{"compound": "In₂NiO₄", "space_group": "I4/mmm", "method": "DFT (r2SCAN)", "formation energy from the elements [eV/atom]": -1.22}
{"compound": "w-boron nitride", "space_group": "P6₃mc", "system": "+3.38% shear strain between [1-100] and [11-20]", "method": "non-SCC DFTB (tight binding)", "strain energy E_s [meV atom⁻¹]": 7.034, "τ [GPa]": 10.45}
{"compound": "A15 AsV₃", "space_group": "Pm3̄n", "system": "+0.5% biaxial strain in the (110) plane", "method": "DFT (r2SCAN)", "lowest Γ-point phonon frequency excluding acoustic modes (imaginary reported as negative) [cm-1]": 152.2}
{"compound": "chalcopyrite CuInS2", "space_group": "I-42d", "system": "+2% biaxial strain in the (001) plane", "observed": "unstrained CuInS2 (chalcopyrite, I-42d): a = 5.528, c = 11.08 Å (298 K), density 4.75 g/cm³", "method": "DFT-PBE", "a-axis length [Å]": 5.692, "lattice parameter c [Å]": 10.95, "crystallographic density D_x [g/cm³]": 4.542, "⟨d_NN⟩ [Å]": 2.392, "d_min(Cu–first shell) [Å]": 2.348, "largest Cu–ligand distance in the first coordination shell [Å]": 2.348}
{"compound": "CoMnNi₆", "space_group": "C2/m", "system": "-0.5% biaxial strain in the (001) plane", "method": "DFT-PBE", "largest Co–ligand distance in the first coordination shell [Å]": 2.493, "perpendicular strain ε_⊥ along the (001) normal [%]": 0.471}
{"compound": "sodium lanthanum titanate (NaLaTi₂O₆)", "space_group": "Pmm2", "method": "DFT-PBE", "remark": "doubtful: it includes the strain energy of another functional's geometry", "formation energy from the elements [eV/atom]": -3.02}
{"compound": "HfN₂W", "space_group": "P6̄", "system": "+0.75% biaxial strain in the (0001) plane", "method": "PET-MAD-S 1.6 (machine-learned potential)", "V/N [Å³/atom]": 11.7}
{"compound": "Ba₂HfO₆Zr", "space_group": "P4/mmm", "method": "DFT-PBE", "remark": "without LO-TO splitting", "top zone-centre optical mode [cm-1]": 750}
{"compound": "Ga", "space_group": "Cmce", "observed": "volume 19.47 Å³/atom (diffraction)", "method": "DFT-PBEsol", "V/N [Å³/atom]": 19.4}
{"compound": "F₆Fe₂KRb", "space_group": "P4/mmm", "method": "PBE+U", "a-axis length [Å]": 5.921, "lattice parameter c [Å]": 4.262}
{"compound": "ordered AlAs₀.₂Sb₀.₈", "space_group": "R3m", "system": "+2% biaxial strain in the (0001) plane", "method": "PET-OMat-S (machine-learned potential)", "V/N [Å³/atom]": 29.7}
{"compound": "CsKPtF6", "space_group": "F-43m", "method": "DFT (LDA)", "V/N [Å³/atom]": 16.5}
{"compound": "HfCrCN", "space_group": "R3m", "method": "vdW-DF-cx", "density of electronic states g(E) within roughly 0.2 eV on either side of the Fermi level [states/eV per atom]": 0.480, "average v_F [10⁵ m/s]": 3.214, "spin polarization near the Fermi level [%]": 54.30, "maximum local spin moment [Bohr magnetons]": 2.391}
{"compound": "niobium(IV) sulfide (NbS₂)", "space_group": "P3̄m1", "method": "GFN1-xTB (tight binding)", "lowest Γ-point phonon frequency excluding acoustic modes (imaginary reported as negative) [cm-1]": 136.4}
{"compound": "CdHgSSe", "space_group": "P3m1", "method": "MACE-MPA-0 (machine-learned potential)", "V/N [Å³/atom]": 28.6}
{"compound": "SnSSe", "system": "sheet, +1.2% biaxial strain in its plane", "method": "PET-MAD-S 1.6+D3(BJ) (machine-learned potential)", "remark": "without LO-TO splitting", "top zone-centre optical mode [cm-1]": 328}